Computed values

ScTiMn₄ intermetallic in #216 / PBEsol / average DOS within approximately ±0.2 eV of the Fermi level: 1.259 states/eV per atom / spin polarization near the Fermi level: 32.25 % / shear modulus (VRH average): 43.16 GPa / VRH Young's modulus: 121.0 GPa / elastic stiffness c11: 252.5 GPa / elastic stiffness c12: 180.1 GPa
GdZn₂Al₂ intermetallic in #139 / WC / average DOS within approximately ±0.2 eV of the Fermi level: 0.298 states/eV per atom / spin polarization near the Fermi level: -25.83 % / maximum local spin moment: 6.977 μB
TiRhPtIn intermetallic in #119 / PBEsol / average DOS within approximately ±0.2 eV of the Fermi level: 0.519 states/eV per atom / Fermi-surface average of vF: 2.303 10⁵ m/s / shear modulus (VRH average): 73.56 GPa / VRH Young's modulus: 196.6 GPa / elastic stiffness c11: 244.5 GPa / elastic stiffness c12: 182.0 GPa
Mn3Ge in I4/mmm, +0.5% biaxial strain in the (100) plane / EV93 (remark: not the ground state) / average DOS within approximately ±0.2 eV of the Fermi level: 0.549 states/eV per atom / Fermi-surface average of vF: 2.957 10⁵ m/s / spin polarization near the Fermi level: -30.45 % / maximum local spin moment: 2.021 μB [experimental value: unstrained Mn3Ge (D0_22, I4/mmm): ordered moment 3.4 μB (for Mn, 298 K, composition Mn3.4Ge, site I)]
hafnium vanadium nitride HfVN₂ in #59 / r²SCAN (remark: not the ground state; doubtful) / average DOS within approximately ±0.2 eV of the Fermi level: 0.581 states/eV per atom
SrRuO3 in I4/mcm, -2% uniaxial strain along [001] / AM05 / average DOS within approximately ±0.2 eV of the Fermi level: 0.619 states/eV per atom / spin polarization near the Fermi level: -14.44 % / maximum local spin moment: 0.976 μB [experimental value: unstrained SrRuO3 (Pnma): ordered moment 1.4 μB (for Ru, neutron powder diffraction)]
TaW₃Mo₃Al intermetallic in #146 / HISS / average DOS within approximately ±0.2 eV of the Fermi level: 0.676 states/eV per atom
TiNbPtAl₃ intermetallic in #38 / LDA / average DOS within approximately ±0.2 eV of the Fermi level: 0.583 states/eV per atom
VTaAl₆ intermetallic in #123 / MS-PBEl (remark: doubtful: the average over energy may be far from the value at the Fermi level itself, and can even change the other way) / average DOS within approximately ±0.2 eV of the Fermi level: 0.159 states/eV per atom
TiAgZnCd in P4mm / PBEsol / average DOS within approximately ±0.2 eV of the Fermi level: 0.692 states/eV per atom / Fermi-surface average of vF: 4.082 10⁵ m/s / shear modulus (VRH average): 42.98 GPa / VRH Young's modulus: 114.0 GPa / elastic stiffness c11: 160.4 GPa / elastic stiffness c12: 73.80 GPa
barium copper aluminum silicide BaCuAlSi₂ in #119 / HISS / average DOS within approximately ±0.2 eV of the Fermi level: 0.142 states/eV per atom
MgTiPdIn in F-43m / OFR2 / average DOS within approximately ±0.2 eV of the Fermi level: 0.523 states/eV per atom / Fermi-surface average of vF: 3.888 10⁵ m/s
LaTaNbPt₂ intermetallic in #119 / LDA / average DOS within approximately ±0.2 eV of the Fermi level: 1.329 states/eV per atom
Ru2O2IBr3 in P1 / optB88-vdW / average DOS within approximately ±0.2 eV of the Fermi level: 0.345 states/eV per atom
hafnium indium nitride HfIn₃N₄ in #221, ε_biax = +0.8% in the (110) plane / PBEsol / average DOS within approximately ±0.2 eV of the Fermi level: 0.263 states/eV per atom / ΔE vs. the undeformed cell: 1.371 meV/atom / average of the two in-plane principal stresses (tension taken as positive): 2.182 GPa
W2MoCr in Fm-3m / LAK / average DOS within approximately ±0.2 eV of the Fermi level: 0.434 states/eV per atom / Fermi-surface average of vF: 4.127 10⁵ m/s
CaZnAgIn intermetallic in #216 / PBEsol / average DOS within approximately ±0.2 eV of the Fermi level: 0.332 states/eV per atom / Fermi-surface average of vF: 8.860 10⁵ m/s / shear modulus (VRH average): 23.25 GPa / VRH Young's modulus: 61.67 GPa / elastic stiffness c11: 75.92 GPa / elastic stiffness c12: 50.63 GPa
Cd4SeTe3 in Cmmm, on the lattice of Ca4SeTe3 / r²SCAN / average DOS within approximately ±0.2 eV of the Fermi level: 0.483 states/eV per atom
Mg₂ScPd₂ intermetallic in #12, +1.6% strain along the [001] axis, no transverse cell relaxation / HSE06 (remark: doubtful: the k-mesh, or the interpolation on it, may be too coarse) / average DOS within approximately ±0.2 eV of the Fermi level: 0.356 states/eV per atom
scandium zirconium carbide ScZr₃C in #221, lattice parameters set to ScZr₃O values / PBEsol (remark: doubtful) / average DOS within approximately ±0.2 eV of the Fermi level: 0.930 states/eV per atom
niobium ruthenium silicide NbRu₃Si₂ in #123 / WC / average DOS within approximately ±0.2 eV of the Fermi level: 0.559 states/eV per atom
NiTi in P21/m, +2% uniaxial strain along [100], other dimensions held / HISS / average DOS within approximately ±0.2 eV of the Fermi level: 0.282 states/eV per atom / Fermi-surface average of vF: 4.285 10⁵ m/s / ΔE vs. the undeformed cell: 4.375 meV/atom / stress along the uniaxial loading direction (positive for tension): 5.054 GPa
Mn₃Ga₂Al intermetallic in #65 / PBEsol / average DOS within approximately ±0.2 eV of the Fermi level: 0.496 states/eV per atom / spin polarization near the Fermi level: -33.47 % / maximum local spin moment: 2.435 μB
hexagonal GePd₂ in #189, applied [0001]–[112̄0] shear of +1.8% / LDA / average DOS within approximately ±0.2 eV of the Fermi level: 0.251 states/eV per atom
ZrZnAg in P4/nmm / HSE06 / average DOS within approximately ±0.2 eV of the Fermi level: 0.436 states/eV per atom / shear modulus (VRH average): 38.96 GPa / VRH Young's modulus: 103.0 GPa / elastic stiffness c11: 138.9 GPa / elastic stiffness c12: 58.00 GPa / elastic stiffness c13: 88.77 GPa
V₃Re₅ intermetallic in #123 / r2SCAN+rVV10+SOC / average DOS within approximately ±0.2 eV of the Fermi level: 0.707 states/eV per atom
Hg₂Li₂PSb in #160 / LDA / average DOS within approximately ±0.2 eV of the Fermi level: 0.107 states/eV per atom
Ni2SnSb in P-6m2, +2.4% biaxial strain in the (0001) plane / HSE06 / average DOS within approximately ±0.2 eV of the Fermi level: 0.372 states/eV per atom / Fermi-surface average of vF: 8.745 10⁵ m/s
SrLaPdIn intermetallic in #216 / vdW-DF / average DOS within approximately ±0.2 eV of the Fermi level: 0.896 states/eV per atom / Fermi-surface average of vF: 3.657 10⁵ m/s
BrF₃Li₂Pd in #38 / HSE06 (remark: doubtful: a missing or small moment may come from starting with too little spin, or none) / average DOS within approximately ±0.2 eV of the Fermi level: 0.244 states/eV per atom
TiNbMoAl₅ intermetallic in #123 / optB88-vdW / average DOS within approximately ±0.2 eV of the Fermi level: 0.630 states/eV per atom
Heusler ScPd2Sn in Fm-3m, +1% uniaxial strain along [001] / HSE03 / average DOS within approximately ±0.2 eV of the Fermi level: 0.382 states/eV per atom / Fermi-surface average of vF: 6.251 10⁵ m/s